{"compound": "ZrRh2Pd", "space_group": "P4/mmm, No. 123", "system": "using the TiRh2Pd cell parameters", "method": "r²SCAN-L", "theoretical bandgap energy [eV]": 0.00}
{"compound": "Pb2CdS3", "space_group": "Cmcm, No. 63", "method": "r2SCAN", "E_f [eV/atom]": -0.69}
{"compound": "Ti4Si2CN", "space_group": "P-3m1, No. 164", "method": "optB86b-vdW", "mean density of states in a window of roughly ±0.2 eV centred on EF [states/eV per atom]": 0.413}
{"compound": "W2Ru3Ag3", "space_group": "Amm2, No. 38", "system": "using the W2Ru3Ir3 cell parameters", "method": "r2SCAN", "total EPC strength λ": 0.333, "electron mean free path (EMFP) at 300 K [nm]": 4.888}
{"compound": "ScPdAs", "space_group": "F-43m, No. 216", "method": "vdW-DF-cx", "remark": "doubtful", "electron effective mass [m_0]": 1.10}
{"compound": "A15 Zr3Au", "space_group": "Pm-3n", "method": "r2SCAN", "average volume per atom [Å³/atom]": 20.9, "experimental value": "volume 20.64 Å³/atom (diffraction)"}
{"compound": "InGaS3", "space_group": "Cmc2_1, No. 36", "system": "-2% strain applied along the [100] axis", "method": "PBE0-1/3", "theoretical Eg^dir [eV]": 4.277, "experimental value": "unstrained InGaS3 (P61): band gap 2.73 eV (imaging spectroscopic ellipsometry)"}
{"compound": "La2Rh4NiPdB2", "space_group": "I4/mmm", "method": "r2SCAN", "density ρ [g/cm3]": 9.514, "⟨dNN⟩ [angstrom]": 2.274, "lattice parameter a [angstrom]": 6.034, "unit-cell edge length c [angstrom]": 8.400, "mean bond length at the Ni site for 2-fold coordination [angstrom]": 2.003, "mean bond length at the Pd site for 2-fold coordination [angstrom]": 2.197}
{"compound": "ordered In0.2Al0.8P0.2Sb0.8", "space_group": "I-4, No. 82", "method": "PET-MAD-S 1.6 (machine-learned potential)", "incompressibility [GPa]": 54}
{"compound": "ScNi4Cd", "space_group": "F-43m, No. 216", "system": "using the ScNi4Zn cell parameters", "method": "HSE06", "theoretical bandgap energy [eV]": 0.00}
{"compound": "CaRuRhAs2", "space_group": "I-4m2, No. 119", "method": "PBEsol", "E_f [eV/atom]": -0.73}
{"compound": "Au3Ag4", "space_group": "Immm, No. 71", "system": "+2.4% strain applied along the [010] axis", "method": "SOGGA", "average volume per atom [Å³/atom]": 16.6}
{"compound": "ScInN2", "space_group": "Pmma", "method": "PBEsol", "hole effective mass mh* harmonically averaged over directions [m_0]": 0.734, "Hill-averaged shear modulus GH [GPa]": 58.90, "Young's modulus (Voigt–Reuss–Hill average) [GPa]": 157.1, "Poisson's ratio (Voigt–Reuss–Hill average)": 0.334, "longitudinal sound velocity vl (polycrystalline) [km s⁻¹]": 6.477}
{"compound": "rubidium hafnium chloride (Rb2HfCl6)", "space_group": "P-3m1, No. 164", "method": "evGW0@r²SCAN", "theoretical Eg^dir [eV]": 7.401}
{"compound": "CrV2ScN", "space_group": "P4/mmm, No. 123", "method": "PBEsol", "density ρ [g/cm3]": 5.715, "⟨dNN⟩ [angstrom]": 2.129, "lattice parameter a [angstrom]": 4.002, "unit-cell edge length c [angstrom]": 3.862, "average distance from the V site to its 2 nearest neighbors [angstrom]": 2.001}
{"compound": "CdZnGeSe4", "space_group": "I-4", "method": "rSCAN", "electron effective mass [m_0]": 0.16}